Simulation summary

formula  symmetry  system  observed  method  result
Tl2GeTe3  P21/c  temperature: 300  Tl2GeTe3 (Tl2SnTe3 type, Pnma): thermal conductivity 0.29 W/(m K) (298 K, lattice part)  Boltzmann equation in r²SCAN+rVV10  average κ_L at 300 K (BTE, r2SCAN) 0.25 W/m·K; minimum principal component of κ_ph(300 K) from the BTE at the r²SCAN level 0.23 W/m·K; anisotropy factor κ_lat(max)/κ_lat(min) at T = 300 K from the BTE with the r2SCAN meta-GGA 1.21; mean phonon Γ/ω at 300 K (r2SCAN BTE) 6.27 %; off-diagonal share of the lattice thermal conductivity at 300 K from r2SCAN Boltzmann transport 42.57 %
Ba9Bi4C6H6Te4I5F17  P3  -  -  rev-vdW-DF2  volumetric mass density 5.38 g/cc; energy relative to competing phases 26 meV atom⁻¹
In3BO3  P6_3/m  -  -  r²SCAN+rVV10  E_form -1.51 eV per atom
AlSrGeBO6  P2_1/c  -  -  r2SCAN  total magnetic moment per atom 0.00 μB per atom
SnAl2O5  Cm  temperature: 300, grain: 20  -  Boltzmann equation in r²SCAN  average κ_L at 300 K (BTE, r2SCAN) 23.65 W/m·K; minimum principal component of κ_ph(300 K) from the BTE at the r²SCAN level 12.01 W/m·K; anisotropy factor κ_lat(max)/κ_lat(min) at T = 300 K from the BTE with the r2SCAN meta-GGA 3.23; mean phonon Γ/ω at 300 K (r2SCAN BTE) 0.96 %; off-diagonal share of the lattice thermal conductivity at 300 K from r2SCAN Boltzmann transport 0.94 %; average lattice thermal conductivity at 300 K for a grain size of 20 nm (r2SCAN) 7.7 W/m·K
Be3TeSe2  Imm2  temperature: 300, grain: 20  -  Boltzmann equation in PET-MAD, on a structure that the potential relaxed and DFT didn't  relative coherence contribution to the lattice thermal conductivity at 300 K (BTE, machine-learned potential) 0.13 %; relative weight of the four-phonon channel in the scattering of phonons that carry heat, from MLIP-based Boltzmann transport at 300 K 7.1 %; MLIP-BTE mean free path Λ_50 at 50% thermal conductivity accumulation at 300 K 154.1 nm; a-axis lattice thermal conductivity at 300 K (BTE, machine-learned potential) 54.46 W/m·K; lattice contribution to the thermal conductivity along b at 300 K (Boltzmann transport, ML interatomic potential) 37.46 W/m·K; κ_ph ∥ c (300 K, BTE, ML potential) 41.63 W/m·K
2H-molybdenum(IV) sulfide  P6_3/mmc  -  volume 17.73 Å³/atom (diffraction)  rev-vdW-DF2  atomic volume 18.1 Å^3/atom
Be5ZnMg6Si6O24  P1  -  -  HSE06  theoretical E_g 6.55 eV
ordered PtTe0.75Se0.25  R3m  -  -  r²SCAN+D4  bulk elastic modulus 64 GPa
Mo3Ga4Mn2BeMgO16  P3m1  -  -  HSE06  atomic volume 10.6 Å^3/atom
PbSr3S4  Pm-3m  -  -  DD-RSH-CAM with spin-orbit coupling  theoretical E_g 1.00 eV
Sc2B2Se(01-18) surface  R-3m  -  -  r2SCAN  γ_surf 1.18 J m-2